Simulation summary

β-tin selenide, uniaxial strain ∥ [001]: -1% by rev-vdW-DF2 → atomic volume 26.7 Å³ per atom; vs experiment: unstrained SnSe (Fm-3m): volume 27.27 Å³/atom (diffraction)
tetragonal Pt₅Fe₃Mn₂ in #123 by PBEsol (remark: not the ground state) → atomic volume 13.8 Å³ per atom
cubic Au₅La in #216 by vdW-DF-cx → atomic volume 19.9 Å³ per atom
trigonal Fe₂Ti₃Zr₆Hf₃Se₄ in #157, pressure: 3 GPa by r2SCAN → atomic volume 17.9 Å³ per atom
monoclinic C₄H₄O₂ in #4, pressure: 1.5 GPa by HSE06+D3 → atomic volume 9.2 Å³ per atom; vs experiment: C4H4O2 (P21) at ambient pressure: volume 10.67 Å³/atom (226 K, diffraction)
C7Br9N in Fdd2 by rVV10 → atomic volume 22.6 Å³ per atom
tetragonal TiTa in #129, biaxially strained by -1.5% in the (100) plane by r2SCAN → atomic volume 17.5 Å³ per atom
rhombohedral DyNaSSe in #160 by PBEsol → atomic volume 23.4 Å³ per atom